## MoNb5Pt4W6 [I-42m]
PET-OMAD-S (machine-learned potential) results
remark: doubtful: it relaxed to a cell whose proportions differ from the given one's by over 8%
shear modulus (Hill average): 74.41 GPa
Young's modulus (Hill average): 203.2 GPa
highest zone-centre vibration of the computed cell: 227.5 cm⁻¹
energy of mixing from W3Mo3Pt2 and W3Nb3Pt2 in the P-4m2 structure: -5.797 meV/atom
Poisson's ratio (Hill average): 0.365
longitudinal speed of sound in a polycrystal: 4.704 km/s

## NbRuC [P4/nmm]
PET-OMat-S (machine-learned potential) results
shear modulus (Hill average): 125.1 GPa
Young's modulus (Hill average): 325.7 GPa
elastic constant C11: 386.7 GPa
elastic constant C12: 242.9 GPa
elastic constant C13: 175.3 GPa
elastic constant C33: 513.8 GPa

## CsK2Pt2RbTe4 [C2]
r2SCAN results
shear modulus (Hill average): 8.99 GPa
Young's modulus (Hill average): 24.01 GPa
energy of mixing from RbKPtTe2 and CsKPtTe2 in the Imm2 structure: 0.998 meV/atom
Poisson's ratio (Hill average): 0.336
longitudinal speed of sound in a polycrystal: 2.535 km/s
transverse speed of sound in a polycrystal: 1.261 km/s

## YZr4Ru5 [P4/mmm]
MACE-MPA-0 (machine-learned potential) results
shear modulus (Hill average): 74.37 GPa
Young's modulus (Hill average): 194.4 GPa
elastic constant C11: 328.5 GPa
elastic constant C12: 91.43 GPa
elastic constant C13: 90.72 GPa
elastic constant C33: 310.0 GPa

## CuNi2Pt2Ru3 [I4mm]
MACE-MPA-0 (machine-learned potential) results
shear modulus (Hill average): 101.6 GPa
Young's modulus (Hill average): 264.8 GPa
highest zone-centre vibration of the computed cell: 216.7 cm⁻¹
energy of mixing from PtNiCu2 and PtNiRu2 in the P4mm structure: 94.24 meV/atom
Poisson's ratio (Hill average): 0.304
longitudinal speed of sound in a polycrystal: 5.161 km/s

## GaIn2Zr5 [I4/mcm]
PET-OMat-S (machine-learned potential) results
shear modulus (Hill average): 40.91 GPa
Young's modulus (Hill average): 108.0 GPa
elastic constant C11: 175.3 GPa
elastic constant C12: 74.12 GPa
elastic constant C13: 54.28 GPa
elastic constant C33: 181.8 GPa

## Ta4W3 [Cm]
PET-OMAD-S (machine-learned potential) results
shear modulus (Hill average): 64.60 GPa
Young's modulus (Hill average): 176.4 GPa
Poisson's ratio (Hill average): 0.365
longitudinal speed of sound in a polycrystal: 4.104 km/s
transverse speed of sound in a polycrystal: 1.891 km/s
elastic Debye temperature: 247.9 K

## YZr4N4 [I4/m]
PET-OMAD-S (machine-learned potential) results
shear modulus (Hill average): 120.6 GPa
Young's modulus (Hill average): 298.5 GPa
elastic constant C11: 369.5 GPa
elastic constant C12: 109.6 GPa
elastic constant C13: 77.36 GPa
elastic constant C33: 441.4 GPa

## Ti5In2Sn [I4/mmm]
SevenNet-0 (machine-learned potential) results
shear modulus (Hill average): 20.42 GPa
Young's modulus (Hill average): 57.27 GPa
elastic constant C11: 113.5 GPa
elastic constant C12: 88.04 GPa
elastic constant C13: 87.44 GPa
elastic constant C33: 128.5 GPa

## Co2Pt3NiCuAu [P-1]
MACE-MPA-0 (machine-learned potential) results
shear modulus (Hill average): 67.98 GPa
Young's modulus (Hill average): 183.6 GPa
highest zone-centre vibration of the computed cell: 243.2 cm⁻¹
energy of mixing from Co2Pt3NiCu2 and Co2Pt3NiAu2 in the C2/m structure: -1.797 meV/atom
Poisson's ratio (Hill average): 0.350
longitudinal speed of sound in a polycrystal: 4.405 km/s

## Bi2CSc2Ti2 [I4/mmm]
PET-MAD-S 1.6 (machine-learned potential) results
shear modulus (Hill average): 34.47 GPa
Young's modulus (Hill average): 90.01 GPa
elastic constant C11: 148.2 GPa
elastic constant C12: 55.09 GPa
elastic constant C13: 32.23 GPa
elastic constant C33: 159.5 GPa

## N2WY [Pnma]
PBEsol results
shear modulus (Hill average): 164.3 GPa
Young's modulus (Hill average): 405.7 GPa
Poisson's ratio (Hill average): 0.235
longitudinal speed of sound in a polycrystal: 6.665 km/s
transverse speed of sound in a polycrystal: 3.924 km/s
elastic Debye temperature: 570.3 K

## Ge2MgO6Sn [R3]
vdW-DF2 results
shear modulus (Hill average): 34.67 GPa
Young's modulus (Hill average): 84.75 GPa
elastic constant C11: 210.3 GPa
elastic constant C12: 71.56 GPa
elastic constant C13: 8.18 GPa
elastic constant C33: 36.33 GPa

## AgSbS3 [C2/m]
PET-OMat-S (machine-learned potential) results
shear modulus (Hill average): 11.63 GPa
Young's modulus (Hill average): 31.11 GPa
highest zone-centre vibration of the computed cell: 497.2 cm⁻¹
Poisson's ratio (Hill average): 0.337
longitudinal speed of sound in a polycrystal: 3.287 km/s
transverse speed of sound in a polycrystal: 1.628 km/s

## W2PtPd3 [Pmm2]
PET-MAD-S 1.6 (machine-learned potential) results
shear modulus (Hill average): 102.2 GPa
Young's modulus (Hill average): 268.5 GPa
Poisson's ratio (Hill average): 0.314
longitudinal speed of sound in a polycrystal: 4.814 km/s
transverse speed of sound in a polycrystal: 2.505 km/s
elastic Debye temperature: 338.4 K

## Ga3InLa4O12 [P-1]
SevenNet-l3i5 (machine-learned potential) results
shear modulus (Hill average): 65.66 GPa
Young's modulus (Hill average): 171.9 GPa
highest zone-centre vibration of the computed cell: 625.8 cm⁻¹
energy of mixing from LaInO3 and LaGaO3 in the Pnma structure: 14.05 meV/atom
Poisson's ratio (Hill average): 0.309
longitudinal speed of sound in a polycrystal: 5.856 km/s

## F6LuRb3 [C2/m]
PBEsol results
shear modulus (Hill average): 7.23 GPa
Young's modulus (Hill average): 20.10 GPa
Poisson's ratio (Hill average): 0.390
longitudinal speed of sound in a polycrystal: 3.004 km/s
transverse speed of sound in a polycrystal: 1.276 km/s

## ordered Ba0.5Sr0.5O [P4/mmm]
LDA results
shear modulus (Hill average): 48.72 GPa
Young's modulus (Hill average): 124.4 GPa
elastic constant C11: 154.6 GPa
elastic constant C12: 71.48 GPa
elastic constant C13: 52.28 GPa
elastic constant C33: 175.4 GPa

## Sc3SiTe5Y2 [C2/m]
MACE-MPA-0 (machine-learned potential) results
shear modulus (Hill average): 32.74 GPa
Young's modulus (Hill average): 80.09 GPa
highest zone-centre vibration of the computed cell: 293.0 cm⁻¹
energy of mixing from Sc5SiTe5 and Y5SiTe5 in the C2/m structure: 18.48 meV/atom
Poisson's ratio (Hill average): 0.223
longitudinal speed of sound in a polycrystal: 4.243 km/s

## BGaInSb3 [Imm2]
PET-MAD-S 1.6 (machine-learned potential) results
shear modulus (Hill average): 30.92 GPa
Young's modulus (Hill average): 78.74 GPa
Poisson's ratio (Hill average): 0.273
Vickers hardness (empirical estimate): 4.669 GPa
longitudinal speed of sound in a polycrystal: 4.128 km/s
transverse speed of sound in a polycrystal: 2.305 km/s

## ZrPd4Al3 [R-3m]
PET-OMat-S (machine-learned potential) results
shear modulus (Hill average): 40.36 GPa
Young's modulus (Hill average): 110.3 GPa
elastic constant C11: 218.6 GPa
elastic constant C12: 105.4 GPa
elastic constant C13: 118.8 GPa
elastic constant C33: 146.1 GPa

## BaSrNb4O12 (SBN50) [P2/m]
SevenNet-0 (machine-learned potential) results
shear modulus (Hill average): 46.07 GPa
Young's modulus (Hill average): 119.8 GPa
highest zone-centre vibration of the computed cell: 831.2 cm⁻¹
Poisson's ratio (Hill average): 0.300
longitudinal speed of sound in a polycrystal: 5.627 km/s
transverse speed of sound in a polycrystal: 3.005 km/s

## Hg4MgSSe2Te2 [Pm]
PET-MAD-S 1.6 (machine-learned potential) results
shear modulus (Hill average): 12.84 GPa
Young's modulus (Hill average): 35.02 GPa
highest zone-centre vibration of the computed cell: 289.1 cm⁻¹
energy of mixing from MgHg4SSe4 and MgHg4STe4 in the R3m structure: 6.753 meV/atom
Poisson's ratio (Hill average): 0.364
longitudinal speed of sound in a polycrystal: 2.952 km/s

## rock-salt baria [Fm-3m]
rigid-ion Morse (force field) results
shear modulus (Hill average): 29.22 GPa
Young's modulus (Hill average): 74.94 GPa
elastic constant C11: 137.9 GPa
elastic constant C12: 17.12 GPa
elastic constant C44: 17.12 GPa
Poisson's ratio (Hill average): 0.282
lab value: shear modulus = 36 GPa (298 K), C11 = 126.14 GPa (rock salt, 298 K), C12 = 48.1 GPa (single crystal, 293 K, ultrasonic), C44 = 33.7 GPa (experimental value quoted from Madelung's handbook), Poisson's ratio = 0.297 (rock salt, 298 K, adiabatic, Hill average of single-crystal constants, ultrasonic pulse)

## Sr2PoS [P4/mmm]
PBEsol results
shear modulus (Hill average): 24.50 GPa
Young's modulus (Hill average): 60.75 GPa
highest zone-centre vibration of the computed cell: 164.1 cm⁻¹
energy of mixing from SrPo and SrS in the Fm-3m structure: 147.7 meV/atom
Poisson's ratio (Hill average): 0.240
longitudinal speed of sound in a polycrystal: 3.696 km/s

## Mg5Sn2 [Ibam]
PET-OMat-S (machine-learned potential) results
shear modulus (Hill average): 14.53 GPa
Young's modulus (Hill average): 39.04 GPa
Poisson's ratio (Hill average): 0.344
longitudinal speed of sound in a polycrystal: 4.116 km/s
transverse speed of sound in a polycrystal: 2.010 km/s
elastic Debye temperature: 234.1 K

## MgIn2S2Te2 [C2]
PBEsol results
shear modulus (Hill average): 13.95 GPa
Young's modulus (Hill average): 35.91 GPa
highest zone-centre vibration of the computed cell: 315.7 cm⁻¹
Poisson's ratio (Hill average): 0.288
longitudinal speed of sound in a polycrystal: 3.199 km/s
transverse speed of sound in a polycrystal: 1.747 km/s

## Zn3S2Te [Imm2]
SevenNet-0 (machine-learned potential) results
shear modulus (Hill average): 18.68 GPa
Young's modulus (Hill average): 50.60 GPa
Poisson's ratio (Hill average): 0.355
longitudinal speed of sound in a polycrystal: 4.226 km/s
transverse speed of sound in a polycrystal: 2.005 km/s
elastic Debye temperature: 235.8 K

## AsB4PSb2 [R3m]
PET-MAD-S 1.6 (machine-learned potential) results
shear modulus (Hill average): 100.5 GPa
Young's modulus (Hill average): 238.1 GPa
elastic constant C11: 267.2 GPa
elastic constant C12: 62.82 GPa
elastic constant C13: 41.03 GPa
elastic constant C33: 308.5 GPa

## GaInN7Sc5 [R3m]
MACE-MPA-0 (machine-learned potential) results
shear modulus (Hill average): 125.7 GPa
Young's modulus (Hill average): 309.0 GPa
elastic constant C11: 382.3 GPa
elastic constant C12: 109.8 GPa
elastic constant C13: 85.79 GPa
elastic constant C33: 383.7 GPa

## AuBr6Cs2Cu [I4/mmm]
PET-OMAD-S+D3(BJ) (machine-learned potential) results
shear modulus (Hill average): 12.71 GPa
Young's modulus (Hill average): 31.88 GPa
elastic constant C11: 42.92 GPa
elastic constant C12: 20.66 GPa
elastic constant C13: 6.69 GPa
elastic constant C33: 42.32 GPa

## pseudobrookite O5Sc2Ti
rigid-ion Morse (force field) results
shear modulus (Hill average): 70.66 GPa
Young's modulus (Hill average): 187.1 GPa
Poisson's ratio (Hill average): 0.324
longitudinal speed of sound in a polycrystal: 8.734 km/s
transverse speed of sound in a polycrystal: 4.459 km/s
elastic Debye temperature: 637.2 K